Computed values

tetragonal Co14 Fe1 Ge1 in P4/mmm, no. 123 by DFT-r2SCAN → calculated band gap 0.00 eV
monoclinic As1 Mn1 S3 in C2/m, no. 12, (001) surface plane by r2SCAN+rVV10 → surface energy 0.15 J/m²
triclinic Ag24 P7 Tc1 Te32 in P1, no. 1 by r2SCAN+rVV10 → density 6.27 g/cm³, energy above competing phases 119 meV/atom, cohesive energy 2.90 eV/atom
rhombohedral Mo3 Se4 in R3̄, no. 148, (31̄2̄1) surface plane by DFT-r2SCAN → work function 5.37 eV
La7Nb24VO72 in P1 by DFT-r2SCAN → volume 14.0 Å³ per atom
orthorhombic Cu1 Ga1 S1 Se1 in I2₁2₁2₁, no. 24, substitutional Bi on the Se site by r2SCAN, against HSE06's band edges → defect's acceptor level, above the valence-band top 1.28 eV, defect's deepest level, from the nearer band edge 0.54 eV
monoclinic Bi7 Hf1 S48 Sb24 in Cm, no. 8 by r2SCAN+rVV10 → formation energy -0.37 eV per atom
orthorhombic Ca7 O48 Pd1 Pt24 in Cmmm, no. 65 by DFT-PBEsol → net magnetic moment 0.00 μB per atom
Pd7In in I4/mmm by revTPSS → volume 15.0 Å³ per atom
tetragonal P3 Pt4 Sr2 in I4̄m2, no. 119 by DFT-r2SCAN → formation energy -1.04 eV per atom
trigonal Ga15 Ni1 O48 Si16 in P31m, no. 157, (101̄1) surface plane by DFT-r2SCAN → surface energy 1.24 J/m²
rhombohedral C1 N1 Th2 in R3̄m, no. 166 by r2SCAN+rVV10 → volume 18.3 Å³ per atom
monoclinic Bi2 O1 Y2 in C2/m, no. 12 by r2SCAN+rVV10 → volume 25.5 Å³ per atom
cubic CsAlO₂ (cesium aluminate) in Fd3̄m, no. 227, (111) surface plane by DFT-r2SCAN → ionization potential 2.96 eV
α-sodium metavanadate, (110) surface plane by DFT-r2SCAN → surface energy 0.35 J/m²
triclinic Hf7 O16 Zr1 in P1, no. 1 by DFT-r2SCAN → density 9.90 g/cm³, energy above competing phases 20 meV/atom, cohesive energy 7.76 eV/atom
tetragonal Bi3 In5 in I4/mcm, no. 140, (310) surface plane by r2SCAN+rVV10 → work function 4.17 eV
Cd3Nb(H2PO3)8·4H2O in P1 by r2SCAN+rVV10 → formation energy -1.46 eV per atom
orthorhombic C1 Si1 V3 in Cmcm, no. 63, (150) surface plane by DFT-r2SCAN → surface energy 2.42 J/m²
Nb2Se in C2/m by DFT-r2SCAN → elongation of the equilibrium shape 1.63, flatness of the equilibrium shape 1.39, share of the equilibrium shape on its main form of face 43 %, mean surface energy of the equilibrium shape 1.013 J/m², formation energy of a 5 nm particle -0.449 eV per atom, sphericity of the equilibrium shape 0.83
monoclinic CrP₄ (chromium tetraphosphide) in C2/c, no. 15 by DFT-PBEsol → bulk modulus 139 GPa [experiment: bulk modulus = 132.3 GPa (powder, X-ray diffraction in a diamond anvil cell)]
Cu(IO3)2 in P21 by r2SCAN+U+rVV10 → volume 14.1 Å³ per atom
orthorhombic Ga8 Ge1 in Fmmm, no. 69 by r2SCAN+rVV10 → volume 17.9 Å³ per atom
monoclinic Ag32 Ru1 Se32 Sn7 in Cm, no. 8 by r2SCAN+rVV10 → calculated band gap 0.29 eV
tetragonal Ru1 Th2 in I4/mcm, no. 140 by DFT-r2SCAN → density 12.29 g/cm³, energy above competing phases 104 meV/atom, cohesive energy 6.40 eV/atom, states at Fermi level 0.90 per eV per atom
triclinic As12 Au1 Ge8 P4 Zn7 in P1, no. 1 by DFT-r2SCAN → formation energy -0.20 eV per atom
SrCoB in P4/nmm, (001) surface, sites: 1 by RPA, on RPBE's structures → adsorption energy of H in the RPA -0.83 eV
tetragonal mercury(II) oxide by DFT-HSE06 → net magnetic moment 0.00 μB per atom
NaZn4As3 in R-3m, (10-11) surface by DFT-r2SCAN → surface energy 0.48 J/m²
D019 ZrNi₃, (101̄1) surface plane, spin-restricted by DFT-r2SCAN → surface energy 2.54 J/m²
Sc2SiS in Cmcm by DFT-r2SCAN → volume 17.9 Å³ per atom
monoclinic Be1 N4 Si2 Zn1 in Pc, no. 7 by DFT-HSE06 → calculated band gap 6.03 eV